Computed values

BaSi2 (P6/mmm); LDA; formation energy -0.4 eV/atom; vs experimental value: BaSi2 (Pnma): formation enthalpy -140 kJ/mol (powder, Knudsen effusion vapour pressures)
HfO<sub>4</sub>Sn (I4<sub>1</sub>/a); MACE-MPA-0+D3(BJ) (machine-learned potential); formation energy -2.8 eV/atom
CoNi<sub>2</sub>Ru (C2/m); PBE; formation energy 0.1 eV/atom
Cl<sub>2</sub>CsK (Cmcm); PBEsol; formation energy -2.0 eV/atom
L21 CrMn2Al (Fm-3m); MACE-MPA-0 (machine-learned potential); formation energy -0.2 eV/atom
N<sub>8</sub>Pb<sub>3</sub>Si<sub>3</sub> (Pm); PBEsol (remark: doubtful: it includes the strain energy of another functional's geometry); formation energy 0.1 eV/atom
Pb2SeTe (Pmc21); PBE (remark: doubtful: it includes the strain energy of another functional's geometry); formation energy -0.4 eV/atom
As<sub>6</sub>Co<sub>11</sub>Mg<sub>3</sub>P (Pm); PBE; formation energy -0.3 eV/atom
Al<sub>2</sub>In (P-3m1); SCAN; formation energy 0.1 eV/atom
TiTaCN (P4/mmm); AM05 (remark: doubtful: it includes the strain energy of another functional's geometry); formation energy -1.2 eV/atom
Na3F2Cl (C2/c); r²SCAN; formation energy -2.6 eV/atom
silicon carbide (P6<sub>3</sub>/mmc); r²SCAN (remark: doubtful: it includes the strain energy of another functional's geometry); formation energy 0.5 eV/atom; vs experimental value: SiC (3C, F-43m): formation enthalpy -62.7 kJ/mol (298 K)